DFT results

| formula | symmetry | system | method | remark | average volume per atom [Å3/atom] | lab value |
|---|---|---|---|---|---|---|
| tetragonal Ag2FePd3 | P4/mmm, tetragonal | - | PBEsol | doubtful: it relaxed to a cell whose proportions differ from the given one's by over 8% | 15 | - |
| CaLaRu2Sn2 | P4mm | - | HSE06 | - | 24 | - |
| Sc3AlIr4 | Im-3m | - | PBEsol | - | 15 | - |
| ScCoPtAg | Pmmm | - | HSE06 | doubtful | 16 | - |
| tetragonal CuLiO | I4/mmm, tetragonal | - | r2SCAN+D3(BJ) | - | 11 | volume 11.50 Å³/atom (diffraction) |
| AgGaP2Se6 | C2 | - | LDA | - | 22 | AgGaP2Se6 (P-31c): volume 23.44 Å³/atom (diffraction) |
| CaGaH5 | P21 | +2% biaxial strain in the (001) plane | r2SCAN | - | 11 | - |
| monoclinic Ca6SSe4 | C2, monoclinic | - | PBEsol | - | 27 | - |
| PtS | P42/mmc | - | PET-OMAD-S (machine-learned potential) | - | 18 | volume 18.36 Å³/atom (diffraction) |
| TiW | I4/mmm | - | r2SCAN | - | 16 | - |
| alpha-tin | - | uniaxial [001] strain of +1.6% | GFN1-xTB (tight binding) | - | 35 | unstrained Sn (Fd-3m): volume 34.19 Å³/atom (diffraction) |
| orthorhombic AgK2Sb | Cmcm, orthorhombic | uniaxial [100] strain of -0.75% | vdW-DF3-opt1 | - | 32 | unstrained AgK2Sb (C2221): volume 33.97 Å³/atom (diffraction) |
| tetragonal CsLiNaS4Ta | I-4, tetragonal | - | rSCAN | - | 28 | - |
| cassiterite (tin dioxide) | - | - | HSE06 | - | 12 | volume 11.92 Å³/atom (diffraction) |
| ZrAu2 | I4/mmm | - | r2SCAN+rVV10 | - | 19 | - |
| trigonal BaSi2 | P-3m1 | +0.75% biaxial strain in the (10-10) plane | r2SCAN+rVV10+SOC | - | 25 | unstrained BaSi2 (P-3m1): volume 25.20 Å³/atom (diffraction) |